r2SCAN+SOC run on V4Ta in R-3m finished: density of states within about 0.2 eV of the Fermi level = 1.554 states/eV per atom
PBEsol+SOC run on MoCoPt2 in Cmcm finished: magnetic moment = 0.24 μB per atom
DFT-HSE06 run on Li2BaSnO4 in I-42m finished: calculated band gap = 4.36 eV
DFT (LDA) run on ordered RuAl0.75Ga0.25 in Im-3m, #229 finished: bulk modulus = 236 GPa
DFT-HSE06 run on Pb7CdTe8 in Pmmm finished: density = 7.937 g/cm³, mean distance to the nearest neighbour = 3.196 Å, lattice constant a = 4.558 Å, lattice constant b = 6.501 Å, lattice constant c = 18.24 Å, mean distance from the Cd site to its 6 nearest neighbours = 3.131 Å
DFT-PBEsol run on spinel titanium disulfide, under biaxial strain of -1.5% in the (110) plane (remark: doubtful) finished: lowest optical phonon at the zone centre (negative if imaginary) = 85.87 cm⁻¹
DFT-HSE06 run on LaGa2Ge2 in P-3m1, #164 finished: formation energy = -0.48 eV per atom
DFT-PBEsol run on MgCd3Se3Te in P3m1, on the lattice of MgZn3Se3Te finished: calculated band gap = 0.41 eV
r2SCAN+rVV10 run on SiBiSe3 in P-31m (remark: doubtful: it includes the strain energy of another functional's geometry) finished: formation energy = -0.47 eV per atom
DFT-r2SCAN run on Mo3Ag in Immm finished: density of states within about 0.2 eV of the Fermi level = 0.767 states/eV per atom, mean Fermi velocity = 4.168 10⁵ m/s, Drude plasma energy (mean over directions) = 5.290 eV, resistivity times mean free path, ρλ (mean over directions) = 8.530 10⁻¹⁶ Ω m²
DFT-PBEsol run on TiCo2Ge in Fm-3m, #225, +2% (110) biaxial strain, out-of-plane dimension fixed (remark: without LO-TO splitting) finished: highest zone-center phonon = 245 cm⁻¹
Tersoff (force field) run on ordered Si0.5Ge0.5 in R-3m, #166, under biaxial strain of +2% in the (11-20) plane finished: volume = 21.9 Å³ per atom
PBEsol+DMFT run on Zr4Ta3TiGe4 in I-42m, #121 finished: calculated band gap = 0.00 eV
DFT-PBEsol run on CsCuC2 in P4_2/mmc, #131, uniaxial [110] strain of -0.75% (remark: without LO-TO splitting) finished: highest zone-center phonon = 1952 cm⁻¹; vs measured: unstrained CsCuC2 (P42/mmc): highest zone-centre phonon = 1945 cm⁻¹ (powder, Raman)
DFT-PBEsol run on NbW3 in Immm, #71 (remark: doubtful) finished: mean Fermi velocity = 7.827 10⁵ m/s
DFT-PBEsol run on Ti4ZnInN2 in P-6m2, #187 finished: phonon-limited resistivity at 300 K = 71.3 μΩ cm